Simulation summary

* cesium indium oxide CsInO₂ (P6₃/mmc, #194), external pressure of 16 GPa: PBEsol electron effective mass m* 0.32 m₀
* zirconium titanium nitride Zr₂TiN₃ (P2₁/m, #11), biaxially strained by +2% in the (010) plane, cell otherwise fixed: r²SCAN DOS within ~0.4 eV of EF 0.373 states/eV per atom
* tungsten cobalt silicide WCoSi (Amm2, #38), +1.6% [010] uniaxial strain: PET-OMAD-S (machine-learned potential) volume 12.1 Å³ per atom
* chromium manganese gallium nitride CrMn₂GaN (P4/mmm, #123): rVV10 theoretical bandgap energy 0.00 eV
* scandium indium nitride Sc₂InN₃ (I4/mmm, #139): PBEsol formation enthalpy -1.30 eV atom⁻¹
* W-Pt-Pd compound W₆PtPd (P4/mmm, #123): PBEsol (remark: doubtful: it includes the strain energy of another functional's geometry) formation enthalpy 0.09 eV atom⁻¹
* Mg3Cd4HgTe8 (Pm): HSE06@PBE theoretical bandgap energy 1.74 eV
* Si₂CGe (P3m1, #156), (0001) in-plane biaxial strain of -0.5%: PBEsol volume 14.8 Å³ per atom
* B2 AuZn (Pm-3m): PW91 volume 16.2 Å³ per atom [measured: volume 15.58 Å³/atom (diffraction)]
* HfSi₅N₈ (F4̄3m, #216): PET-OMAD-S (machine-learned potential) minimum optical phonon frequency ω_min at the Γ point (imaginary modes negative) 189.1 cm^-1
* elpasolite cesium lanthanum lithium bromide: SevenNet-0 (machine-learned potential) formation enthalpy -1.98 eV atom⁻¹
* SnZnS2 (R3m): rev-vdW-DF2 (remark: without LO-TO splitting) highest optical phonon frequency at Γ 339 cm^-1